Computed values

Crystal; Symmetry; Case; experiment; Functional; Remark; Result
K3LaBr6; R-3, No. 148; -; -; DSH; -; "calculated widest DOS gap near the Fermi level EF 7.911 eV; calculated energy of the lowest unoccupied state relative to the highest occupied state 7.911 eV"
LaCuZr2N4; P2_1/m, No. 11; Zn substituting for Cu, 1/4 substitution; -; hybrid DFT (HSE06); -; "calculated widest DOS gap near the Fermi level EF 0.541 eV; calculated energy of the lowest unoccupied state relative to the highest occupied state 0.000 eV"
Cd8S7Se; Pmm2, No. 25; neutral S vacancy (site 1 of 5), supercell of 32 atoms; -; CAM-B3LYP; -; "calculated widest DOS gap near the Fermi level EF 4.245 eV; calculated energy of the lowest unoccupied state relative to the highest occupied state 4.245 eV"
GaBAs2; P3m1, No. 156; -; -; DFT (r2SCAN); -; "calculated widest DOS gap near the Fermi level EF 0.447 eV; calculated energy of the lowest unoccupied state relative to the highest occupied state 0.447 eV"
MnRh2S4; I4_1/amd, No. 141; -; -; B1WC; -; "calculated widest DOS gap near the Fermi level EF 1.740 eV; calculated energy of the lowest unoccupied state relative to the highest occupied state 1.740 eV; max. atomic spin moment ms 4.270 μB"
RbNaMg2P2; P4mm; Cs substituting for Rb, 1 in 8; -; hybrid DFT (HSE06); -; "calculated widest DOS gap near the Fermi level EF 1.913 eV; calculated energy of the lowest unoccupied state relative to the highest occupied state 1.913 eV"
CdZn3S2Se2; P-4m2, No. 115; -; -; hybrid DFT (HSE06); -; "calculated widest DOS gap near the Fermi level EF 2.341 eV; calculated energy of the lowest unoccupied state relative to the highest occupied state 2.341 eV"
low-temperature monoclinic bismuth orthophosphate; -; Mo substituting for P, 1/4 substitution; undoped BiPO4 (P21/c): band gap = 3.92 eV (powder, diffuse reflectance); hybrid DFT (HSE06); doubtful: the cell isn't fully relaxed; "calculated widest DOS gap near the Fermi level EF 2.370 eV; calculated energy of the lowest unoccupied state relative to the highest occupied state 2.370 eV; net spin magnetic moment per cell 1 μB; max. atomic spin moment ms 0.492 μB"
K2Pd3Se4; Fddd; -; -; rev-vdW-DF2; -; "calculated widest DOS gap near the Fermi level EF 0.710 eV; calculated energy of the lowest unoccupied state relative to the highest occupied state 0.710 eV"
In5P2AsSb2; Cm, No. 8; -; -; hybrid DFT (HSE06); -; "calculated widest DOS gap near the Fermi level EF 0.234 eV; calculated energy of the lowest unoccupied state relative to the highest occupied state 0.234 eV"
Al7P3As4; R3m, No. 160; Ge substituting for Al (site 2 of 7), 1/21 substitution; -; hybrid DFT (HSE06); -; "calculated widest DOS gap near the Fermi level EF 1.638 eV; calculated energy of the lowest unoccupied state relative to the highest occupied state 0.000 eV"
AuAgF6; P312; Cd substituting for Ag, 1 in 6; -; DFT (r2SCAN); -; "calculated widest DOS gap near the Fermi level EF 0.560 eV; calculated energy of the lowest unoccupied state relative to the highest occupied state 0.000 eV"
Ga5AlN5P; Cm, No. 8; C substituting for N (site 4 of 5), 20% C-doped; -; TASK; doubtful; calculated widest DOS gap near the Fermi level EF 1.148 eV
Cd3ZnSn2O8; Imm2, No. 44; neutral antisite Cd on the Sn sublattice, supercell of 28 atoms; -; DD-r²SCANH; doubtful: the moment doesn't fit the electron count, so bands are partly filled on this k-mesh; "calculated widest DOS gap near the Fermi level EF 1.208 eV; calculated energy of the lowest unoccupied state relative to the highest occupied state 0.000 eV; net spin magnetic moment per cell 1 μB; max. atomic spin moment ms 0.652 μB"
A-type lanthanum sesquioxide; -; Sc substituting for La, 1/18 substitution; undoped La2O3 (P-3m1): band gap = 5.5 eV (optical edge); r²SCAN+rVV10; -; "calculated widest DOS gap near the Fermi level EF 4.160 eV; calculated energy of the lowest unoccupied state relative to the highest occupied state 4.160 eV"
Be2PN3; Cmc2_1, No. 36; As substituting for P, 1/6 substitution; -; HSE03; -; "calculated widest DOS gap near the Fermi level EF 5.838 eV; calculated energy of the lowest unoccupied state relative to the highest occupied state 5.838 eV"
Ru3Sn7; Im-3m, No. 229; Os substituting for Ru, 1/12 substitution; undoped Ru3Sn7 (Im-3m): band gap = 0 eV (metallic, no gap); hybrid DFT (HSE06); doubtful; calculated widest DOS gap near the Fermi level EF 0.212 eV
Mg3VO4; P2/c; neutral O vacancy (next to 4 Mg and 2 V), 32-atom cell; -; PBEsol0; -; "calculated widest DOS gap near the Fermi level EF 4.035 eV; calculated energy of the lowest unoccupied state relative to the highest occupied state 4.035 eV; net spin magnetic moment per cell 0.000 μB; max. atomic spin moment ms 2.337 μB"
baddeleyite titanium(IV) oxide; -; Mn substituting for Ti, 1/8 substitution; undoped TiO2 (anatase, I41/amd): band gap = 3.25 eV; hybrid DFT (HSE06); -; "calculated widest DOS gap near the Fermi level EF 3.122 eV; calculated energy of the lowest unoccupied state relative to the highest occupied state 3.122 eV; net spin magnetic moment per cell 3 μB; max. atomic spin moment ms 2.729 μB"
Ti2Cl3I3; P-62m; Te substituting for I, 1 in 9; -; vdW-DF-cx; -; "calculated widest DOS gap near the Fermi level EF 0.255 eV; calculated energy of the lowest unoccupied state relative to the highest occupied state 0.000 eV"
BaTeS3; Pnma; -; -; DFT (r2SCAN); -; "calculated widest DOS gap near the Fermi level EF 2.169 eV; calculated energy of the lowest unoccupied state relative to the highest occupied state 2.169 eV"
PoSbBr; P3m1, No. 156; Bi substituting for Po, 1/9 substitution; -; r²SCAN+D3(BJ); -; "calculated widest DOS gap near the Fermi level EF 0.352 eV; calculated energy of the lowest unoccupied state relative to the highest occupied state 0.000 eV"
Ba2TiSnO6; Fm-3m, No. 225; neutral H interstitial, supercell of 40 atoms; -; hybrid DFT (HSE06); -; "calculated widest DOS gap near the Fermi level EF 3.196 eV; calculated energy of the lowest unoccupied state relative to the highest occupied state 1.054 eV; net spin magnetic moment per cell 1 μB; max. atomic spin moment ms 0.711 μB"
Pb6Se5Te; P-3m1; Na substituting for Pb (site 1 of 3), 1 in 18; -; revTPSS; -; "calculated widest DOS gap near the Fermi level EF 0.686 eV; calculated energy of the lowest unoccupied state relative to the highest occupied state 0.000 eV"